DFT results

At the SevenNet-0 (machine-learned potential) level, cubic MgZnAl4O8 [No. 216] shows a bulk modulus B0 of 181 GPa.
According to RPBE, LiLaTi2O6 [I-42m] (at 1.5 GPa) has a calculated minimum direct band gap of 2.035 eV.
At the PBE level, cubic Mn3Ga [No. 223] (remark: not the ground state) shows a lowest optical-branch frequency at the BZ center (negative for an imaginary mode) of 119.7 cm^-1.
At the GLLB-SC level, orthorhombic ZrSi3O8 [No. 42] shows a CBM effective mass of 0.97 m₀.
At the PBEsol level, RuIr [P-6m2] shows an E_form of 0.0 eV/atom.
According to PBE+D3(BJ), trigonal NbMoSe3S [No. 156] (-3% isotropic strain within the (0001) plane) has a lattice strain perpendicular to the (0001) planes of 1.126 %.
At the vdW-DF level, monoclinic Nb3WNi4Si4 [No. 6] (remark: doubtful: it includes the strain energy of another functional's geometry) shows an E_form of -0.5 eV/atom.
Experiment gives BN (F-43m) a volume of 5.91 Å³/atom (diffraction). At the LDA level, BN [P-6m2] (started as P-6m2) shows an atomic volume of 9 A^3/atom.
At the PBEsol level, cubic AuAgSc2 [No. 225] shows a lowest optical-branch frequency at the BZ center (negative for an imaginary mode) of 56.92 cm^-1.
According to r2SCAN, monoclinic GeBi2S2Te2 [No. 8] (at 4 GPa) has a lattice constant b of 5.788 Å, a unit-cell parameter c of 11.73 Å, a ρ of 6.871 g/cm3 and a ⟨dNN⟩ of 2.635 Å.
According to rev-vdW-DF2, orthorhombic SnGeSe2 [No. 36] (+0.8% isotropic strain within the (100) plane) has an atomic volume of 26 A^3/atom.
At the PBE level, AlVC2 [P3m1] (+1% biaxial strain in the (0001) plane) shows a calculated bandgap of 0.0 eV.
According to LDA, monoclinic TaSbO5 [No. 6] (-0.8% isotropic strain within the (100) plane) (remark: doubtful) has an orientationally averaged effective hole mass (harmonic average) of 1.832 m₀.
According to LDA, monoclinic HfVNb2N4 [No. 10] (-0.8% isotropic strain within the (100) plane) has a longest center-to-vertex distance in the Hf coordination polyhedron of 2.161 Å and a lattice strain perpendicular to the (100) planes of 0.888 %.
At the PBEsol level, a 2D slab of hafnium diselenide shows a calculated minimum direct band gap of 1.395 eV.
At the RPBE level, monoclinic SnSiGe2 [No. 8] (Cm ordering, 44% unlike pairs) (remark: doubtful: it includes the strain energy of another functional's geometry) shows a relative energy taking the Cm atomic ordering with 61% unlike-species pairs as zero of 15.59 meV/atom.
According to PBE+D3(BJ), trigonal Zr2WMoS8 [No. 156] (-1.5% axial strain in the [1-100] direction) has a calculated bandgap of 0.0 eV.
According to GW (G₀W₀@PBE), tetragonal Sc2O2Se [No. 139] (at 9 GPa) has a calculated bandgap of 2.7 eV.
At the SevenNet-l3i5+D3(BJ) (machine-learned potential) level, monoclinic Ga6SeS5 [No. 8] shows a Voigt–Reuss–Hill shear modulus of 14.19 GPa and a Young's modulus (Voigt–Reuss–Hill average) of 37.92 GPa.
According to AM05, tetragonal CaIn2Te4 [No. 82] has a calculated bandgap of 1.3 eV.
At the PBEsol level, NbRu4MoC6 [P-6m2] shows an electronic density of states near the Fermi level (within about 0.4 eV) of 0.516 states/eV per atom.
At the optB88-vdW level, SrPt2As2 [P4/nmm] shows an atomic volume of 21 A^3/atom.
At the MACE-MPA-0+D3(BJ) (machine-learned potential) level, trigonal La2YAlO6 [No. 156] shows a lowest optical-branch frequency at the BZ center (negative for an imaginary mode) of -223.2 cm^-1.
According to SevenNet-0 (machine-learned potential), orthorhombic Nb3VO8 [No. 65] (remark: not the ground state) has an atomic volume of 12 A^3/atom.
At the LAK level, orthorhombic Pb3TeO6 [No. 63] (remark: doubtful) shows an orientationally averaged effective hole mass (harmonic average) of 1.706 m₀.
At the GFN1-xTB (tight binding) level, rhombohedral Al7P3As2Sb2 [No. 160] (-3% isotropic strain within the (0001) plane) shows a strain energy per atom of 18.42 meV/atom and an average of the two in-plane principal stresses (tension taken as positive) of -4.591 GPa.
According to MACE-MPA-0 (machine-learned potential), tetrataenite (NiFe) (initial symmetry P4/mmm) has a ΔE relative to P4mm of -17.34 meV/atom.
According to PET-OMAD-S+D3(BJ) (machine-learned potential), rhombohedral BiSbSeTe2 [No. 160] (-0.75% isotropic strain within the (0001) plane) (remark: without LO-TO splitting) has a highest optical phonon frequency at Γ of 173 cm^-1.
According to r2SCAN, tetragonal Sr2TiRuO6 [No. 123] (+2.4% biaxial (001) strain at constant perpendicular cell length) (remark: doubtful) has a degree of spin polarisation around EF of -89.74 % and a largest on-site spin moment of 1.439 Bohr magnetons.
At the PW91 level, monoclinic Ge3SiO8 [No. 10] (+1.6% isotropic strain within the (010) plane) shows a calculated minimum direct band gap of 1.711 eV.
According to PBEsol, tetragonal strontium aluminum niobate [No. 123] (remark: doubtful) has a CBM effective mass of 0.40 m₀.
At the HSE06@PBE level, monoclinic Pb2Hg2SeTe3 [No. 8] (+2.4% axial strain in the [010] direction) shows a calculated minimum direct band gap of 1.094 eV.